PBE gives the (010) facet of CoCuNi in Imm2 (slab thickness = 9.0 Å) a net moment of 0.81 μB/atom.
PBE predicts that O6Ti3Y in R3 has a net moment of 0.29 μB/atom.
r²SCAN gives the (110) facet of Au4Mn in I4/m (slab thickness = 4.6 Å) a net moment of 0.90 μB/atom.
r²SCAN+rVV10 gives a sheet of MnFeP2S6 in C2 (1 layer) a net moment of 0.90 μB/atom.
PBE predicts that the (11-20) facet of AgNi in P-6m2 (slab thickness = 8.2 Å) (remark: doubtful) has a net moment of 0.20 μB/atom.
vdW-DF-cx predicts that the (010) surface of Co2AgCu in Cm (5.2 Å film) has a net moment of 0.85 μB/atom.
PBE+U gives TiNbO4 in I-4m2 a net moment of 0.00 μB/atom.
PBE predicts that the (110) facet of CoMnNiPt in Pmm2 (slab thickness = 8.5 Å) has a net moment of 1.61 μB/atom.
PBE gives Co2Fe in P-3m1 a net moment of 1.96 μB/atom.
r²SCAN gives SrRuO3 in Pnma a net moment of 0.40 μB/atom. Experiment gives it a saturation moment per atom of 0.28 μB (orthorhombic perovskite).
LDA predicts that Au4Cr in I4/m has a net moment of 0.73 μB/atom.
PBE predicts that the (001) surface of MnTe2 in Pa-3 (10.1 Å film) has a net moment of 1.11 μB/atom.
PW91 predicts that a slab model of the (111) surface of Fe (approximately 8 Å thick, with Ag on the outermost Fe sites) has a net moment of 2.00 μB/atom.
HSE06 predicts that Br4CdFe in C2/m has a net moment of 0.67 μB/atom.
HSEsol predicts that HfVTe4 in P2/m has a net moment of 0.27 μB/atom.
RPBE predicts that tetrataenite (FeNi) has a net moment of 1.60 μB/atom. When Fe0.5Ni0.5 (alloy, Fm-3m) is measured, the saturation moment per atom is 1.69 μB (experimental value quoted from Swartzendruber et al.).
PW91 predicts that a 2D sheet of PtS4Se4SnV2 has a net moment of 0.17 μB/atom.
PBEsol predicts that HfMo2O8Ti in P2 has a net moment of 0.31 μB/atom.
PW91 gives the (001) facet of Ni (slab thickness = 6.9 Å) a net moment of 0.66 μB/atom.
PBEsol gives CuNi in P4/nmm (remark: doubtful) a net moment of 0.16 μB/atom.
PBE gives the (110) surface of L10 NiPd in P4/mmm (11.5 Å film) a net moment of 0.54 μB/atom.
PBEsol gives AsFe2 in P4/nmm a net moment of 1.05 μB/atom.
BLYP predicts that the (10-10) facet of AgCo in R-3m (slab thickness = 3.9 Å) has a net moment of 0.91 μB/atom.
LDA (VWN) predicts that a 2D sheet of 2H-S2V (1 ML) has a net moment of 0.09 μB/atom.
r²SCAN gives Br2Cr2ISb in Pmm2 a net moment of 1.10 μB/atom.
PBE predicts that Fe6Ge2SiSn3 in P3m1 has a net moment of 0.67 μB/atom.
PBEsol gives the (110) facet of CuMnZn2 in P4/mmm (slab thickness = 7.7 Å) a net moment of 0.81 μB/atom.
PBE gives the (010) facet of Co9Cu in Amm2 (slab thickness = 6.3 Å) a net moment of 1.62 μB/atom.
r²SCAN predicts that O6PbRu2Sr in I-42m has a net moment of 0.40 μB/atom.
PBEsol gives BaNiO6SrW in F-43m a net moment of 0.20 μB/atom.
PBE gives VMnN in I41md (remark: doubtful) a net moment of 0.34 μB/atom.
PBEsol predicts that Cu2Sb-type AlGeMn in P4/nmm has a net moment of 0.58 μB/atom. Experimentally, it has a saturation moment per atom of 0.567 μB (Cu2Sb type).